Calculated properties

TlSe-type InGaSe$_{2}$, -0.75% equibiaxial strain in (110) by PBEsol => volume 24.3 Å³ per atom
InAlS$_{3}$ [P6$_{3}$/mmc] by PBE => volume 21.1 Å³ per atom
B1 zinc oxide by r²SCAN+rVV10 => volume 9.7 Å³ per atom [experimental value: ZnO (P63mc): volume = 11.80 Å³/atom (diffraction)]
CuInAsCl [R3m] by MACE-MPA-0 (machine-learned potential) => volume 25.9 Å³ per atom
GaAl3N4 [Pm], Pm order with 38% unlike pairs by PBEsol => volume 10.7 Å³ per atom
Al$_{2}$Cu [I4/mmm] by PBEsol => volume 14.3 Å³ per atom [experimental value: Al2Cu (I4/mcm): volume = 14.96 Å³/atom (diffraction)]
Sn$_{2}$GeSi$_{5}$ [Cm] by PET-OMat-S (machine-learned potential) => volume 24.2 Å³ per atom
hexagonal LiZnSb [P63mc] by PET-OMAD-S (machine-learned potential) => volume 19.7 Å³ per atom